Computed values

[DFT-HSE06] MgZnAgF5 (Cmc21): cell volume per atom = 13 Å^3/atom
[DFT-r2SCAN] Ag2Al2SO3 (#5): cell volume per atom = 15 Å^3/atom
[DFT (LDA)] Ti2TaMo2 intermetallic (#166): cell volume per atom = 16 Å^3/atom
[SevenNet-l3i5+D3(BJ) (machine-learned potential)] lanthanum lutetium scandium oxide La2LuScO6 (#156): cell volume per atom = 14 Å^3/atom
[SevenNet-0 (machine-learned potential)] Ti6Ru4CuRh intermetallic (#139): cell volume per atom = 15 Å^3/atom
[MACE-MPA-0 (machine-learned potential)] SbVO4 (#36): cell volume per atom = 15 Å^3/atom
[r2SCAN+D4] Li4CuNBr2 (#71): cell volume per atom = 17 Å^3/atom
[DFT-PBEsol] Ag2GeS3 (#14): cell volume per atom = 22 Å^3/atom; vs measured: Ag2GeS3 (Cmc21): volume = 22.06 Å³/atom (diffraction)
[DFT-PBEsol] YAsSe (#62): cell volume per atom = 22 Å^3/atom
[DFT-r2SCAN] hafnium gallium sulfide Hf4Ga2S (#2): cell volume per atom = 19 Å^3/atom
[SevenNet-0 (machine-learned potential)] bismuth oxide BiO2 (#15): cell volume per atom = 15 Å^3/atom; vs measured: volume = 13.98 Å³/atom (diffraction)
[DFT-HSE06] Cd4SeSPo2 (I-4): cell volume per atom = 32 Å^3/atom